{"formula": "MgZnO2", "sg": "R-3m", "case": "point defect Ga(Zn), 1 in 7", "xc": "PBE", "computed maximum bandgap in the neighbourhood of the Fermi energy [eV]": 2.128, "computed ε(lowest unoccupied) − ε(highest occupied) [eV]": 0.000, "lab value": "MgZnO2 (alloy, P63mc): band gap 4.5 eV (film)"}
{"formula": "corundum-type In2O3", "sg": "R-3c", "case": "Sn substituting for In, 1 in 16", "xc": "optB86b-vdW", "remark": "doubtful: it includes the strain energy of another functional's geometry", "substitutional energy [eV]": 0.1}
{"formula": "hcp Tc", "sg": "P63/mmc", "case": "(10-10) surface, 4.7 Å film", "xc": "r²SCAN", "density of states N(E) averaged over approximately E_F ± 0.2 eV [states/eV per atom]": 1.090}
{"formula": "table salt", "xc": "SevenNet-l3i5 (machine-learned potential)", "Hill shear modulus [GPa]": 13.83, "Young's modulus E in the Hill approximation [GPa]": 34.96, "elastic constant C11 [GPa]": 46.40, "elastic constant C12 [GPa]": 13.91, "elastic constant C44 [GPa]": 12.41, "Poisson's ratio from the Hill-averaged bulk and shear moduli": 0.265, "lab value": "shear modulus 14.4 GPa (halite, 298 K, Voigt-Reuss-Hill average), Young's modulus 40 GPa (polycrystal, hot forged), C11 49 GPa (NaCl structure, 298 K, adiabatic), C12 12.4 GPa (single crystal, 298 K, adiabatic), C44 12.6 GPa (rocksalt, single crystal, adiabatic), Poisson's ratio 0.25 (298 K)"}